LaZnPO (space group P4/nmm), -0.5% biaxial strain in the (100) plane | PBE | lowest optical phonon at the zone centre (negative if imaginary): 61.10 cm⁻¹
Si₂GeO₆ (space group C2), +1.5% biaxial strain in the (001) plane | PBE | longest distance from Si to its first shell of neighbours: 1.637 Å | strain normal to the (001) plane: -0.581 %
Ba₂LaSbO₆ (space group R3̄) | HSE06@PBE (remark: doubtful: the k-points may have missed a band edge, or a crossing of bands) | computed smallest direct gap: 6.049 eV
Ce₂Zn₁₇ intermetallic (space group R3̄m) | PBE | largest spin moment on one atom: 0.712 μB
SnGe₂O₆ (space group C222), on the lattice of Ti2SnO6 | RPBE | computed smallest direct gap: 1.321 eV
YGaAl2N4 (space group P-42m) | HSEsol | computed smallest direct gap: 3.821 eV
CuMg4As3 (space group P-6m2) | PBEsol | volume: 21 Å³ per atom
FeMn₂CSn (space group P4/mmm) | MACE-MPA-0 (machine-learned potential) | volume: 12 Å³ per atom
NbMn₂Al intermetallic (space group Fm3̄m), +1% biaxial strain in the (001) plane | PBE | magnetic moment: 0.5 μB per atom
BaMnAsBi (space group I4/mmm) | vdW-DF-C09 | largest spin moment on one atom: 3.758 μB
CdMnPI (space group Cm), -2% biaxial strain in the (001) plane | LDA | density of states within about 0.4 eV of the Fermi level: 0.417 states/eV per atom | largest spin moment on one atom: 3.420 μB | energy relative to the unstrained cell: 2.563 meV/atom | mean in-plane stress, positive in tension: -0.984 GPa
lead titanium oxide (space group Amm2) | PBEsol | energy relative to the Pm-3m structure: -10.64 meV/atom
TiTaSiGe (space group Pmmm) | PBE | lattice constant a: 3.614 Å | lattice constant b: 4.663 Å | lattice constant c: 7.571 Å | density: 8.578 g/cm³ | mean distance to the nearest neighbour: 2.602 Å
ZrTiCr₂Fe₂ intermetallic (space group Amm2) | PBE | density of states within about 0.4 eV of the Fermi level: 1.086 states/eV per atom | spin polarisation near the Fermi level: -0.36 % | largest spin moment on one atom: 1.339 μB
MgAg₂ intermetallic (space group Immm), -2.25% uniaxial strain along [001] | WC | density of states within about 0.2 eV of the Fermi level: 0.288 states/eV per atom | mean Fermi velocity: 12.45 10⁵ m/s
zincblende indium bismuthide, +2% biaxial strain in the (110) plane | PBEsol | volume: 38 Å³ per atom; vs expt.: unstrained InBi (P4/nmm): volume = 29.88 Å³/atom (diffraction)